Calculated properties

Crystal, Symmetry, System, experiment, Theory, Result
Ag2TaNbO6, R3, +1% biaxial strain in the (0001) plane, -, HSE06@PBE, calculated energy band gap 3.75 eV
monoclinic TaPO₅, C2/c, -3.6% biaxial strain in the (100) plane, unstrained TaPO5 (P21/c): volume = 14.08 Å³/atom (diffraction), r2SCAN, average volume per atom 11.8 Å3/atom